* PbSi2CGe2 (Imm2, #44): r2SCAN density 5.861 g/cc, mean NN distance 2.131 Å, unit-cell edge length a 3.867 Å, cell parameter along the b axis 11.33 Å, lattice parameter c 5.441 Å, average Pb-site bond length (2 nearest neighbors) 2.387 Å
* ZrSe (P63/mmc, #194): PBE density 7.044 g/cc, mean NN distance 2.760 Å, unit-cell edge length a 3.525 Å, lattice parameter c 7.459 Å, average Zr-site bond length (6 nearest neighbors) 2.760 Å
* BiGa2AlN4 (Pm, #6): PBE density 6.678 g/cc, mean NN distance 1.979 Å, unit-cell edge length a 5.597 Å, cell parameter along the b axis 3.287 Å, lattice parameter c 5.843 Å, β angle of the conventional unit cell 93.65 deg
* Sn (Pm-3m, #221): PBEsol density 7.034 g/cc, mean NN distance 3.038 Å, unit-cell edge length a 3.038 Å, average Sn-site bond length (6 nearest neighbors) 3.038 Å [observed: Sn (white tin (β, body-centred tetragonal), I41/amd): density = 7.3 g/cm³]
* ordered Si0.5Ge2.5P4 (Pm, #6): PBEsol density 3.391 g/cc, mean NN distance 2.314 Å, unit-cell edge length a 9.694 Å, cell parameter along the b axis 3.751 Å, lattice parameter c 9.852 Å, β angle of the conventional unit cell 119.1 deg
* 3C-SiC: r2SCAN density 3.224 g/cc, mean NN distance 1.886 Å, unit-cell edge length a 4.355 Å, shortest Si nearest-neighbor distance 1.886 Å [observed: density = 3.21 g/cm³ (β (3C), 293 K), a = 4.36 Å (3C, 300 K)]
* AgCu3Co2Bi2 (R3m, #160): PBEsol density 10.63 g/cc, mean NN distance 2.511 Å, unit-cell edge length a 4.049 Å, lattice parameter c 27.55 Å, first-shell ⟨d⟩ at the Bi site 2.913 Å
* FeSb2 (Pnnm, #58): PBEsol density 8.585 g/cc, mean NN distance 2.525 Å, unit-cell edge length a 5.776 Å, cell parameter along the b axis 6.428 Å, lattice parameter c 3.119 Å, average Fe-site bond length (6 nearest neighbors) 2.542 Å [observed: density = 8.27 g/cm³ (seinajokite, marcasite type), a = 5.82, b = 6.52, c = 3.19 Å (marcasite, single crystal, on the paper's own axes)]
* AuMnC2O6 (R-3, #148): LDA density 6.053 g/cc, mean NN distance 1.469 Å, unit-cell edge length a 4.741 Å, lattice parameter c 15.72 Å, average Mn-site bond length (6 nearest neighbors) 1.993 Å
* Mg2In2O5 (C2/m, #12): PBE density 5.371 g/cc, mean NN distance 2.095 Å, unit-cell edge length a 13.49 Å, cell parameter along the b axis 3.165 Å, lattice parameter c 10.50 Å, β angle of the conventional unit cell 99.05 deg
* TaVO4 (Cmmm, #65), magnetic moments reversed on every other (110) plane: PBE density 7.245 g/cc, mean NN distance 2.002 Å
* ordered Ge0.125Sn0.875 (P-43m, #215): PBE density 5.330 g/cc, mean NN distance 2.791 Å, unit-cell edge length a 6.554 Å, average Sn-site bond length (4 nearest neighbors) 2.853 Å
* Ga2AlSbAs2 (P3m1, #156): PBE density 4.686 g/cc, mean NN distance 2.517 Å, unit-cell edge length a 4.183 Å, lattice parameter c 10.24 Å, average Sb-site bond length (4 nearest neighbors) 2.635 Å
* Ru6Ge2Si (P-6, #174): PBEsol density 10.39 g/cc, mean NN distance 2.405 Å, unit-cell edge length a 6.137 Å, lattice parameter c 3.819 Å, first-shell ⟨d⟩ at the Ru site 2.668 Å
* KFe2As2 (I4/mmm, #139): PBE density 5.005 g/cc, mean NN distance 2.562 Å, unit-cell edge length a 3.734 Å, lattice parameter c 14.31 Å, average K-site bond length (22 nearest neighbors) 3.839 Å [observed: a = 3.842 Å]
* VNbO4 (Cmmm): LDA density 5.494 g/cc, mean NN distance 1.944 Å, unit-cell edge length a 6.527 Å, cell parameter along the b axis 6.616 Å, lattice parameter c 2.910 Å, average V-site bond length (6 nearest neighbors) 1.936 Å
* WTi3SSe7 (P3m1): rev-vdW-DF2 density 5.957 g/cc, mean NN distance 2.540 Å, unit-cell edge length a 3.410 Å, lattice parameter c 25.26 Å, average Ti-site bond length (6 nearest neighbors) 2.541 Å
* GaGe3 (Fm-3m, #225): PBE density 6.202 g/cc, mean NN distance 2.924 Å, unit-cell edge length a 6.753 Å, average Ge-site bond length (8 nearest neighbors) 2.924 Å
* W2TiRuO8 (P2/m, #10): PBE density 8.017 g/cc, mean NN distance 1.959 Å, unit-cell edge length a 4.826 Å, cell parameter along the b axis 2.871 Å, lattice parameter c 9.638 Å, β angle of the conventional unit cell 91.35 deg
* PbGe9 (Cm, #8): PBE density 5.581 g/cc, mean NN distance 2.521 Å, unit-cell edge length a 13.82 Å, cell parameter along the b axis 4.157 Å, lattice parameter c 10.22 Å, β angle of the conventional unit cell 119.3 deg
* AgAsO2 (P4mm): PBE+D3(BJ) density 6.818 g/cc, mean NN distance 2.082 Å, unit-cell edge length a 3.628 Å, lattice parameter c 3.974 Å, average As-site bond length (4 nearest neighbors) 1.977 Å
* CuMnSeTe (Cm, #8): PBEsol density 7.205 g/cc, mean NN distance 2.584 Å, unit-cell edge length a 6.431 Å, cell parameter along the b axis 3.741 Å, lattice parameter c 6.570 Å, β angle of the conventional unit cell 108.6 deg
* BiNiO2S (Pmm2, #25): rev-vdW-DF2 density 8.023 g/cc, mean NN distance 2.123 Å, unit-cell edge length a 3.820 Å, cell parameter along the b axis 4.351 Å, lattice parameter c 4.131 Å, average Ni-site bond length (5 nearest neighbors) 2.044 Å
* CdS (P63mc): PBE density 4.596 g/cc, mean NN distance 2.568 Å, unit-cell edge length a 4.196 Å, lattice parameter c 27.39 Å, average Cd-site bond length (4 nearest neighbors) 2.569 Å [observed: CdS (greenockite, P63mc): density = 4.9 g/cm³ (298 K, specific gravity)]